Computed values

Crystal & Symmetry & Case & Theory & Remark & Result & expt. \\
\hline
Au5Al & - & (10-10) film, about 13 Å thick ({11-20} on the underlying hexagonal axes), with Hg for the outermost Au & HISS & - & work function 4.53 eV & - \\
cubic hafnium vanadium fluoride HfVF₆ & Fm3̄m & Cr(V) center, 1 in 4 & r2SCAN & - & a-axis lattice constant 8.134 Å; average distance from the dopant site to its 6 nearest neighbors 2.069 Å; ΔV_atom/V_atom 0.367 % & - \\
tetragonal Ir-Zn-Ga compound IrZnGa₄ & I4/mcm & Hᵢ (q = 0) center, 24-atom cell, from the pure elements & TM & doubtful: it includes the strain energy of another functional's geometry & energy of formation 0.21 eV & - \\
orthorhombic SnSi₄C₂Ge₃ & Imm2 & - & PBEsol & without LO-TO splitting & highest phonon wavenumber at q = 0 (without LO–TO splitting) 707 cm^-1 & - \\
orthorhombic cadmium tin oxide CdSnO₃ & Pnma & (001) facet, 11.0 Å film & r2SCAN & - & calculated Eg 1.26 eV & bulk CdSnO3 (Pnma): band gap 3.0 eV (powder) \\
orthorhombic Ti₃Pt₃Ge₂Si & Imm2 & (100) facet, 4.2 Å film & TM & doubtful: the gap is so narrow that the bands may be crossed or inverted & calculated minimum direct band gap 0.117 eV & - \\
tetragonal Sc₅Sb₄Te & I4/m & (001) facet, 8.7 Å film & r2SCAN & - & average nearest-neighbor distance 2.872 Å; z_max − z_min of the slab's atomic positions 6.142 Å; min. internuclear distance 2.807 Å & - \\
Hf2W10Mo9C21 & P-62m & far pair & PBEsol & - & DOS near EF (about ±0.4 eV) 0.309 states/eV per atom & - \\